Computed values

* Ba$_{2}$CuHgS$_{4}$ in P4/mmm, neutral V$_\text{Hg}$, 32-atom cell: GGA-PBE (remark: doubtful) electronic DOS in a window of about ±0.4 eV centered on the Fermi energy 0.312 states/eV per atom
* δ3-molybdenum mononitride, Sb$_\text{Mo}$ (site 2 of 2), 1 in 16: GGA-PBE electronic DOS in a window of about ±0.4 eV centered on the Fermi energy 0.473 states/eV per atom
* FeCo$_{2}$NiB$_{4}$ in Amm2, neutral V$_\text{B}$ (next to 2 B, 4 Co and 3 Ni), 24-atom cell: r²SCAN (remark: doubtful) electronic DOS in a window of about ±0.4 eV centered on the Fermi energy 0.436 states/eV per atom, spin polarization near the Fermi level -9.47 %, total magnetization of the cell 0.705 μB, largest local spin magnetic moment μ$_{spin}$ 1.387 μB
* Ti3Cr2N5 in R-3m, C substituting for N (next to 6 Ti), 20% C: GGA-PBEsol (remark: not the ground state) electronic DOS in a window of about ±0.4 eV centered on the Fermi energy 0.471 states/eV per atom, spin polarization near the Fermi level 26.12 %, total magnetization of the cell 4.903 μB, largest local spin magnetic moment μ$_{spin}$ 2.472 μB
* Sc$_{4}$Co$_{7}$Ge$_{6}$ in Im$\bar{3}$m, neutral V$_\text{Sc}$, 34-atom cell: r²SCAN electronic DOS in a window of about ±0.4 eV centered on the Fermi energy 0.650 states/eV per atom
* Ag$_{6}$SnSb in Pmm2, Zn$_\text{Sn}$, 1 in 4: GGA-PBE electronic DOS in a window of about ±0.4 eV centered on the Fermi energy 0.280 states/eV per atom
* TaTi$_{3}$Si$_{4}$ in Pmmm, neutral V$_\text{Si}$ (site 1 of 2), 32-atom cell: r²SCAN electronic DOS in a window of about ±0.4 eV centered on the Fermi energy 0.596 states/eV per atom
* Hf$_{2}$ZrC$_{3}$ in P$\bar{3}$m1: TPSS electronic DOS in a window of about ±0.4 eV centered on the Fermi energy 0.147 states/eV per atom
* PbSiGe$_{2}$ in R3m, neutral Ge$_\text{i}$, 28-atom cell: DFT-LDA electronic DOS in a window of about ±0.4 eV centered on the Fermi energy 0.249 states/eV per atom
* europium iron arsenide (EuFe$_{2}$As$_{2}$) in I4/mmm, neutral V$_\text{As}$, 25-atom cell: GGA-PBEsol (remark: doubtful) electronic DOS in a window of about ±0.4 eV centered on the Fermi energy 1.755 states/eV per atom, spin polarization near the Fermi level 55.78 %, total magnetization of the cell 38.47 μB, largest local spin magnetic moment μ$_{spin}$ 6.629 μB
* bcc iron in Im$\bar{3}$m: WC electronic DOS in a window of about ±0.4 eV centered on the Fermi energy 0.943 states/eV per atom, spin polarization near the Fermi level 36.01 %, largest local spin magnetic moment μ$_{spin}$ 2.124 μB [lab value: ordered moment 2.2 μB (for Fe, neutron scattering)]
* Cu2HfZr3 in Cm: GGA-PBEsol electronic DOS in a window of about ±0.4 eV centered on the Fermi energy 1.001 states/eV per atom, energy relative to the composition-weighted average of CuZr$_{2}$ and CuHf$_{2}$ in their C2/m forms 2.950 meV atom⁻¹